First-principles data

crystal; symmetry; method; result; experiment
BaSrLuBiO6; Pc; DFT-r2SCAN; "electronic part of the relative permittivity (εel) 4.51; wavenumber of the lowest optical phonon at the Γ point 71 1/cm; highest zone-centre vibrational frequency including the LO shift 675 1/cm; frequency of the softest polar mode 71 1/cm; birefringence in the static limit 0.234"; -
Li3PrS3; R-3; DFT-r2SCAN; "electronic part of the relative permittivity (εel) 4.50; wavenumber of the lowest optical phonon at the Γ point 89 1/cm; highest zone-centre vibrational frequency including the LO shift 448 1/cm; average frequency ω_avg of the polar lattice vibrations 188 1/cm"; -
Ag2HgGeS4; Pc; DFT-r2SCAN; "electronic part of the relative permittivity (εel) 7.34; wavenumber of the lowest optical phonon at the Γ point 23 1/cm; highest zone-centre vibrational frequency including the LO shift 390 1/cm; largest principal static dielectric constant 13.4"; -
Sr3GeO5; P4/ncc; r2SCAN0; "electronic part of the relative permittivity (εel) 3.06; wavenumber of the lowest optical phonon at the Γ point 48 1/cm; highest zone-centre vibrational frequency including the LO shift 840 1/cm"; -
LuCuS2; P3m1; r2SCANh; "electronic part of the relative permittivity (εel) 6.93; wavenumber of the lowest optical phonon at the Γ point 78 1/cm; highest zone-centre vibrational frequency including the LO shift 362 1/cm"; -
Na3LaO3; Pm-3m; r2SCANh; "electronic part of the relative permittivity (εel) 3.17; wavenumber of the lowest optical phonon at the Γ point 131 1/cm; highest zone-centre vibrational frequency including the LO shift 535 1/cm"; -
AlTa2O6; Cmmm; r2SCAN0; "electronic part of the relative permittivity (εel) 4.80; wavenumber of the lowest optical phonon at the Γ point 60 1/cm; highest zone-centre vibrational frequency including the LO shift 960 1/cm"; -
Bi6O8S; R-3; r2SCANh; "electronic part of the relative permittivity (εel) 5.79; wavenumber of the lowest optical phonon at the Γ point 57 1/cm; highest zone-centre vibrational frequency including the LO shift 648 1/cm"; -
rubidium hexatitanate; C2/m; r2SCANh; "electronic part of the relative permittivity (εel) 4.54; wavenumber of the lowest optical phonon at the Γ point 72 1/cm; highest zone-centre vibrational frequency including the LO shift 957 1/cm"; -
AgMg2AlTe4; I-42m; HSEsol; "electronic part of the relative permittivity (εel) 6.00; wavenumber of the lowest optical phonon at the Γ point 41 1/cm; highest zone-centre vibrational frequency including the LO shift 332 1/cm"; -
β-silicon nitride; -; DFT-HSE06; "electronic part of the relative permittivity (εel) 3.93; wavenumber of the lowest optical phonon at the Γ point 183 1/cm; highest zone-centre vibrational frequency including the LO shift 1155 1/cm"; electronic permittivity = 4
MnZrO3; R3c; HSE06, on the structure from r2SCAN; electronic part of the relative permittivity (εel) 4.37; -